Simulation summary

NiSi2 (nickel disilicide) [No. 225], +3.6% biaxial strain in the (111) plane; LDA (remark: without LO-TO splitting); maximum zone-center phonon frequency (no LO-TO splitting): 335 cm^-1
InAl3N2As2 [No. 156]; PBEsol; bulk modulus K: 97 GPa
TaTi2 [No. 65]; PET-OMat-S (machine-learned potential); formation enthalpy: 0.1 eV/atom
PdTeO3 [P21/m], -0.5% biaxial strain in the (001) plane; GW (G₀W₀@r2SCAN); calculated energy band gap: 1.7 eV
WRuCo2 [No. 119]; revTPSS (remark: doubtful: it includes the strain energy of another functional's geometry); formation enthalpy: 0.1 eV/atom
SnBrI3 [P21], at 4 GPa; CAM-B3LYP; calculated minimum vertical band gap: 4.561 eV
ScInGaN3 [No. 156]; MACE-MPA-0 (machine-learned potential); C44: 74.74 GPa; Poisson's ratio (Hill): 0.298; longitudinal sound velocity vl (polycrystalline): 6.769 km s⁻¹; vt (polycrystal): 3.630 km s⁻¹; Debye temperature from elastic wave velocities: 537.1 K
TiTaNbIr [No. 216], -1.5% biaxial strain in the (001) plane; WC; electronic density of states near the Fermi level (within about 0.2 eV): 0.717 states/eV per atom; Fermi velocity averaged over the Fermi surface: 3.720 10⁵ m/s; strain-induced change in total energy: 8.631 meV/atom; half-trace of the in-plane stress tensor (compression negative): -5.998 GPa
hexagonal MnCoGe [P63/mmc], +3% uniaxial strain along [11-20]; vdW-DF-cx; electronic density of states near the Fermi level (within about 0.2 eV): 0.768 states/eV per atom; DOS spin polarization near EF: -6.81 %; highest spin magnetic moment among all atomic sites: 2.476 Bohr magnetons; strain-induced change in total energy: 7.973 meV/atom; uniaxial tensile stress (negative in compression): 7.166 GPa [experiment: MnCoGe (hexagonal Ni2In-type, P63/mmc): ordered moment 2.4 μB (for Mn, NMR)]
K5PS [No. 123]; SevenNet-l3i5 (machine-learned potential); volume per atom: 33 Å3/atom
K2SnMg2Te4 [No. 12]; PET-OMat-S (machine-learned potential); Voigt–Reuss–Hill shear modulus: 9.50 GPa; VRH-averaged elastic modulus E: 24.26 GPa; Poisson's ratio (Hill): 0.277; longitudinal sound velocity vl (polycrystalline): 2.813 km s⁻¹; vt (polycrystal): 1.561 km s⁻¹; Debye temperature from elastic wave velocities: 157.1 K
CaCu4In [No. 216]; PET-OMAD-S (machine-learned potential); Voigt–Reuss–Hill shear modulus: 43.08 GPa; VRH-averaged elastic modulus E: 111.8 GPa; C11: 137.9 GPa; C12: 69.20 GPa; C44: 50.11 GPa; Poisson's ratio (Hill): 0.298
AuMnS2 [No. 166], on the lattice of AuCoS2; LDA+SOC; magnetic moment: 0.5 μ_B/atom
Bi2Se2Te [No. 8]; optB86b-vdW; calculated energy band gap: 0.4 eV [experiment: Bi2Se2Te (alloy, R-3m): band gap 0.25 eV (ARPES at 10-80 K)]
InGa2AlSb4 [No. 8]; PBEsol (remark: without LO-TO splitting); maximum zone-center phonon frequency (no LO-TO splitting): 308 cm^-1
Sr2AgAl [Amm2]; PBEsol; calculated energy band gap: 0.0 eV
LiScC [No. 216], +2% uniaxial strain along [111]; HSE06; calculated minimum vertical band gap: 1.678 eV
Al4BiSb3 [No. 107]; HSE06+D3(BJ); electronic density of states near the Fermi level (within about 0.2 eV): 0.130 states/eV per atom
Li2CdSnBr6 [R3], +0.75% biaxial strain in the (10-10) plane; MACE-MPA-0 (machine-learned potential) (remark: without LO-TO splitting); maximum zone-center phonon frequency (no LO-TO splitting): 212 cm^-1
In2Al2N3As [No. 35]; PBEsol (remark: without LO-TO splitting); maximum zone-center phonon frequency (no LO-TO splitting): 608 cm^-1
YZn2SbO6 [No. 146]; SG4; calculated energy band gap: 2.4 eV
MgCd3S4 [No. 12]; SevenNet-l3i5 (machine-learned potential); frequency of the lowest Γ-point optical mode (negative values denote imaginary frequencies): 61.43 cm^-1
Ca2AuSb [No. 225]; PBEsol; Poisson's ratio (Hill): 0.252; longitudinal sound velocity vl (polycrystalline): 3.743 km s⁻¹; vt (polycrystal): 2.156 km s⁻¹; Debye temperature from elastic wave velocities: 242.7 K
VMoAs2 [No. 164]; PBEsol+DMFT; largest persistent d-electron local moment in the paramagnet: 0.318 Bohr magnetons; max. instantaneous d moment: 1.932 Bohr magnetons; quasiparticle mass renormalization: 1.320
VTaP2 [Imm2]; PBEsol+DMFT; largest persistent d-electron local moment in the paramagnet: 0.013 Bohr magnetons; max. instantaneous d moment: 1.837 Bohr magnetons; quasiparticle mass renormalization: 1.135
Ba2SCl2 [No. 164]; r2SCAN+D3(BJ); volume per atom: 32 Å3/atom
CaAuLi [No. 8]; r2SCAN; unit-cell parameter a: 9.005 Å; lattice constant b: 7.518 Å; unit cell dimension c: 4.473 Å; calculated density: 6.164 g/cm^3; average distance from each atom to its closest neighbor: 2.797 Å; average distance from Ca to its 12 nearest neighbors: 3.250 Å
RhAsTe [No. 198], on the lattice of RhAsSe; r2SCAN (remark: doubtful); average high-frequency dielectric constant: 19.48; long-wavelength refractive index n∞ averaged over polarisation directions: 4.414
Cd2Be2S3Se [No. 38], at 5 GPa; r2SCAN; static dielectric constant κ: 9
Ta2W2Ir [No. 139]; r2SCAN; calculated density: 18.68 g/cm^3; average distance from each atom to its closest neighbor: 2.756 Å; unit-cell parameter a: 3.230 Å; unit cell dimension c: 15.71 Å; average distance from the Ir site to its 8 nearest neighbors: 2.761 Å
CdAt2 [No. 137]; r2SCAN+D4+SOC; directional harmonic mean hole mass ⟨1/mh*⟩⁻¹: 0.217 m0
In2GaAsPSb [No. 8]; r2SCAN; frequency of the lowest Γ-point optical mode (negative values denote imaginary frequencies): 50.01 cm^-1